DFT results

Task: estimate the LDA result for rhombohedral NbLi7O6 in No. 146.
Answer: m_e* 2.41 m_0

Q: What does HSE06 give for tetragonal Cu4SrGe3 in No. 123 (remark: without LO-TO splitting)?
A: The ω_max(Γ) is 216 cm-1.

Q: What does TASK give for orthorhombic AgFr4Br3 in No. 65 (remark: doubtful)?
A: The m_e* is 0.67 m_0.

Q: What does HSE12s give for hexagonal LaFCl2 in No. 194?
A: The calculated direct gap E_g,dir is 6.129 eV.

Q: What does r2SCAN give for tetragonal AlCo2Ti in No. 123 (same cell size and shape as MnCo2Al)?
A: The density of states within about 0.4 eV of the Fermi energy is 0.752 states/eV per atom.

Q: What does N12 give for rhombohedral Al2Co3Ti3 in No. 155 (same cell size and shape as Mo3Co3Al2)?
A: The density of states within about 0.2 eV of the Fermi energy is 1.001 states/eV per atom.

Q: What does vdW-DF2 give for MnRh2Cd4 in P4/mmm?
A: The density of states within about 0.4 eV of the Fermi energy is 0.556 states/eV per atom and the largest local magnetic moment (spin contribution) is 3.913 μ_B.

Q: What does HISS give for hexagonal AlZnV4C2 in No. 187 (uniaxial strain ε = +2% along [1-100])?
A: The density of states within about 0.2 eV of the Fermi energy is 0.461 states/eV per atom, the strain energy is 4.094 meV atom⁻¹ and the uniaxial stress (tension positive) is 5.346 GPa.

Q: What does r2SCAN give for FeSi2 in Cmce (+3% biaxial strain in the (100) plane)?
A: The calculated band gap is 0.84 eV.
Experiment gives unstrained FeSi2 (β, Cmce) a band gap of 0.86 eV (77 K, indirect, optical measurements).

Task: estimate the r2SCAN result for Y2TiN3 in Cmmm.
Answer: density of states within about 0.4 eV of the Fermi energy 0.286 states/eV per atom

Q: What does PBEsol give for monoclinic Ti4AsSb2Bi in No. 10?
A: The E_form is -0.43 eV/atom.

Q: What does PET-MAD-S 1.6 (machine-learned potential) give for η-Sn4Au in No. 68 (+1% (001) biaxial strain)?
A: The mean atomic volume is 25.8 A^3/atom.
When unstrained Sn4Au (Aea2) is measured, the volume is 24.84 Å³/atom (diffraction).